Computed values

rock-salt AgF | optB88-vdW | mean atomic volume 15 A^3/atom; vs measured: volume = 14.89 Å³/atom (diffraction)